Simulation summary

(100) BNdO3 surface (Pnma), outermost layer BO3, subsurface Nd, from the bulk band edges
functional: HSE
remark: 4f levels left out
ionization energy: 7.14 eV

BaMo3O10 (P21/c), (10-1) surface, ending in 2 O over O, Mo, MoO, O, half a plane of O, Ba, O, Mo, 2 O, O, 2 O, O and Mo, pattern: 1 of 2 that end so, from the bulk band edges
functional: HSE
ionization energy: 9.50 eV

(101) CuLaOS surface (P4/nmm), outermost layer S, subsurface CuO, from the bulk band edges
functional: HSE
ionization energy: 5.07 eV

(100) Ba4InNbO8 surface (Cmmm), outermost layer 2 O, subsurface Ba4InNbO4, from the bulk band edges
functional: HSE
ionization energy: 5.97 eV

(100) AgSTl surface (Pnma), outermost layer a half-occupied layer of Tl, subsurface S, from the bulk band edges
functional: HSE
ionization energy: 4.15 eV

(001) LaO6Y3 surface (C2), outermost layer LaO2, subsurface YO, from the bulk band edges
functional: HSE
ionization energy: 5.57 eV

orthorhombic GeS2 (Fdd2), (111) surface, ending in S over Ge and S, from the bulk band edges
functional: HSE
ionization energy: 7.19 eV

(100) B2H13MgN3 surface (P21/c), outermost layer a half-occupied layer of H, subsurface N, from the bulk band edges
functional: HSE
ionization energy: 5.95 eV

(10-1) CsLaO8S2 surface (P21/c), outermost layer a half-occupied layer of O, subsurface a half-occupied layer of O, a half-occupied layer of O, S, a half-occupied layer of O, CsLaO, S, O, O, O, O, O, O, S, CsLaO and 2 O, from the bulk band edges
functional: r²SCAN
ionization energy: 7.69 eV

ceria (CeO2), (111) slab, outermost layer O, subsurface Ce, from the bulk band edges
functional: HSE
ionization energy: 7.34 eV
experimental value: CeO2 (Fm-3m): ionisation energy 7.55 eV (film, (111) face, photoelectron spectroscopy)

(301) Ag2F4Pd surface (I4/mmm), outermost layer 2 F (out of AgF2), subsurface Ag (out of AgF2) and Pd, from the bulk band edges
functional: r²SCAN
ionization energy: 6.96 eV

alpha-MnSe (Fm-3m), (100) surface, ending in MnSe over MnSe, from the bulk band edges
functional: HSE
ionization energy: 5.17 eV

(010) O8RbV3 surface (P21/m), outermost layer O (out of VO), subsurface V (out of VO), O, O, RbVO2, O, O and VO, from the bulk band edges
functional: r²SCAN
ionization energy: 7.92 eV

(10-11) Cu3NbSeTe3 surface (R3m), outermost layer a half-occupied layer of Cu, subsurface Te, from the bulk band edges
functional: r2SCAN+rVV10
ionization energy: 4.54 eV

(11-20) Bi2NiO6Ti surface (R3), outermost layer O, subsurface O and O, from the bulk band edges
functional: HSE
ionization energy: 6.44 eV

(001) As2Cs4MnS8 surface (P-1), outermost layer Cs, subsurface 2 S, from the bulk band edges
functional: r2SCAN+rVV10
ionization energy: 3.40 eV

(100) Ge2SeTe surface (Pmc21), outermost layer a half-occupied layer of GeTe, subsurface GeSe, from the bulk band edges
functional: r2SCAN+rVV10
ionization energy: 4.61 eV

(11-20) Al2C3N6 surface (R-3c), outermost layer CN4, subsurface 2 C, from the bulk band edges
functional: HSE
ionization energy: 8.24 eV

(100) BiBrSe surface (Pnma), outermost layer Se, subsurface Bi, from the bulk band edges
functional: r2SCAN+rVV10
ionization energy: 5.85 eV

(001) Cu2Ga2S3Se surface (C2), outermost layer Cu, subsurface Se, from the bulk band edges
functional: HSE
ionization energy: 5.69 eV

(001) AlCa2MoO6 surface (P21/c), outermost layer 2 O, subsurface AlMo, from the bulk band edges
functional: HSE
ionization energy: 5.14 eV

(001) Ge4S3Se surface (Pm), outermost layer S, subsurface Ge, Ge, S and Se, from the bulk band edges
functional: HSE
ionization energy: 5.06 eV

(100) Ga2GeNa2Se6 surface (Fdd2), outermost layer Se, subsurface Ge, from the bulk band edges
functional: r2SCAN+rVV10
ionization energy: 6.60 eV

(130) O5SiSnSr surface (C2/c), outermost layer 2 O, subsurface O, from the bulk band edges
functional: HSE
ionization energy: 7.87 eV